A (11-20)-oriented surface of Cd2AsCl in P3m1 (8.8 Å film) was studied in GGA-PBE, where its IP equals 5.14 eV.
A sheet of In2SeS in R3m (1 layer) was studied in rVV10 (remark: doubtful), where its IP equals 6.41 eV.
Within vdW-DF-C09, a sheet of Hf3Zr2S10 in C2/m (1 layer) is found to have an IP of 6.32 eV.
A sheet of Ge4P2BrCl was studied in PW91 (remark: doubtful), where its IP equals 5.40 eV.
Within GGA-PBE, the (11-20) surface of SnSiGe2 in R3m (4.1 Å film, hydrogen-capped) is found to have an IP of 5.04 eV.
A (001)-oriented surface of Pb3Se2Te in Immm (13.2 Å film) was studied in LDA, where its IP equals 4.89 eV.
A (010)-oriented surface of orthorhombic Ca2Ge (9.6 Å film) was studied in HSE, where its IP equals 2.96 eV.
A two-dimensional crystal of ordered GeS0.5Se0.5 in Pmc2_1 (2 layers) was studied in LDA, where its IP equals 4.66 eV. In experiments on GeS0.5Se0.5 (alloy, Pnma), the ionisation energy is 5.6 eV (XPS).
A (010)-oriented surface of In3PAsSb in Cm (4.4 Å film) was studied in optB86b-vdW, where its IP equals 5.17 eV.
Within GGA-PBEsol, a sheet of Hf2ZrS6 is found to have an IP of 6.33 eV.
A (001)-oriented surface of rock-salt RbF in Fm-3m (14.4 Å film) was studied in r²SCAN, where its IP equals 6.06 eV.
A two-dimensional crystal of BN in P-6m2 (4 layers) was studied in LDA (remark: doubtful), where its IP equals 6.14 eV.